First-principles data

Cd3Hg3Zn2Se8 in No. 35 by PET-OMat-S (machine-learned potential) → Hill-averaged shear modulus GH 17.23 GPa, VRH Young's modulus 45.88 GPa, Voigt-Reuss-Hill Poisson ratio ν_VRH 0.332, polycrystalline longitudinal sound velocity 3.325 km s⁻¹, transverse sound velocity vt of the polycrystalline aggregate 1.669 km s⁻¹, ΘD (elastic) 182.3 K
Pb3HfTi2O9 in Pmm2 by MACE-MPA-0 (machine-learned potential) → Hill-averaged shear modulus GH 21.33 GPa, VRH Young's modulus 58.09 GPa
zinc-blende TiC in No. 216 by LDA → Hill-averaged shear modulus GH 32.74 GPa, VRH Young's modulus 92.64 GPa, elastic stiffness constant C11 200.6 GPa, elastic stiffness constant C12 171.6 GPa, elastic stiffness constant C44 55.98 GPa; vs expt.: TiC (Fm-3m): shear modulus = 187 GPa (single-crystal shear modulus on the glide plane), Young's modulus = 440 GPa
ZnSiS3 in R3c by PBE → Hill-averaged shear modulus GH 26.14 GPa, VRH Young's modulus 70.42 GPa, elastic stiffness constant C11 143.4 GPa, elastic stiffness constant C12 79.10 GPa, elastic stiffness constant C13 33.60 GPa
Zn2Ge2N3Cl3 in R3 by PET-OMAD-S (machine-learned potential) → Hill-averaged shear modulus GH 33.87 GPa, VRH Young's modulus 91.46 GPa, elastic stiffness constant C11 252.3 GPa, elastic stiffness constant C12 93.85 GPa, elastic stiffness constant C13 29.86 GPa, elastic stiffness constant C33 153.9 GPa
Zn6SSe5 in No. 156 by Stillinger-Weber (force field) → Hill-averaged shear modulus GH 29.32 GPa, VRH Young's modulus 77.04 GPa, elastic stiffness constant C11 106.2 GPa, elastic stiffness constant C12 49.97 GPa, elastic stiffness constant C13 47.64 GPa, elastic stiffness constant C33 117.8 GPa
IrNiCu2 in P4mm by SevenNet-l3i5 (machine-learned potential) → Hill-averaged shear modulus GH 56.72 GPa, VRH Young's modulus 150.9 GPa, elastic stiffness constant C11 260.6 GPa, elastic stiffness constant C12 85.44 GPa, elastic stiffness constant C13 126.4 GPa, elastic stiffness constant C33 159.9 GPa
TaMo7 in No. 10 by EAM (force field) → Hill-averaged shear modulus GH 117.0 GPa, VRH Young's modulus 304.9 GPa
Ti2TaC2Si in No. 186 by PET-MAD-S 1.6 (machine-learned potential) → Hill-averaged shear modulus GH 103.7 GPa, VRH Young's modulus 262.1 GPa, elastic stiffness constant C11 295.5 GPa, elastic stiffness constant C12 117.9 GPa, elastic stiffness constant C13 139.3 GPa, elastic stiffness constant C33 283.4 GPa
rutile SnO2 in No. 136 by LDA → Hill-averaged shear modulus GH 91.58 GPa, VRH Young's modulus 239.4 GPa, elastic stiffness constant C11 246.7 GPa, elastic stiffness constant C13 154.8 GPa, elastic stiffness constant C33 428.5 GPa; vs expt.: shear modulus = 101.67 GPa (rutile, 298 K, Hill average from single-crystal constants, ultrasonic pulse), Young's modulus = 233 GPa, C11 = 261.7 GPa (single crystal), C13 = 155.5 GPa (cassiterite (rutile structure), 298 K), C33 = 449.6 GPa (single crystal)
Y3AlN4 in No. 166 by MACE-MPA-0 (machine-learned potential) → Hill-averaged shear modulus GH 83.94 GPa, VRH Young's modulus 216.6 GPa, elastic stiffness constant C11 299.5 GPa, elastic stiffness constant C12 133.3 GPa, elastic stiffness constant C13 84.93 GPa, elastic stiffness constant C33 344.4 GPa
ScGa3Al4N8 in No. 8 by MACE-MPA-0 (machine-learned potential) → Hill-averaged shear modulus GH 93.18 GPa, VRH Young's modulus 235.5 GPa, Voigt-Reuss-Hill Poisson ratio ν_VRH 0.264, polycrystalline longitudinal sound velocity 8.243 km s⁻¹, transverse sound velocity vt of the polycrystalline aggregate 4.668 km s⁻¹, ΘD (elastic) 684.5 K
LaGdO2S in No. 156 by MACE-MPA-0 (machine-learned potential) → Hill-averaged shear modulus GH 53.53 GPa, VRH Young's modulus 137.1 GPa, elastic stiffness constant C11 166.8 GPa, elastic stiffness constant C12 75.71 GPa, elastic stiffness constant C13 68.42 GPa, elastic stiffness constant C33 178.2 GPa
NbTaTi2Si4 in No. 47 by PET-OMAD-S (machine-learned potential) → Hill-averaged shear modulus GH 58.59 GPa, VRH Young's modulus 155.5 GPa, Voigt-Reuss-Hill Poisson ratio ν_VRH 0.327, polycrystalline longitudinal sound velocity 5.823 km s⁻¹, transverse sound velocity vt of the polycrystalline aggregate 2.950 km s⁻¹, ΘD (elastic) 400.4 K
MoRe6Co in No. 187 by MACE-MPA-0 (machine-learned potential) → Hill-averaged shear modulus GH 96.27 GPa, VRH Young's modulus 261.7 GPa, elastic stiffness constant C11 441.9 GPa, elastic stiffness constant C12 225.5 GPa, elastic stiffness constant C13 226.5 GPa, elastic stiffness constant C33 570.3 GPa
Sr3Zr2SnO9 in No. 123 by SevenNet-l3i5 (machine-learned potential) → Hill-averaged shear modulus GH 86.40 GPa, VRH Young's modulus 217.5 GPa, elastic stiffness constant C11 303.5 GPa, elastic stiffness constant C12 72.52 GPa, elastic stiffness constant C13 74.13 GPa, elastic stiffness constant C33 303.7 GPa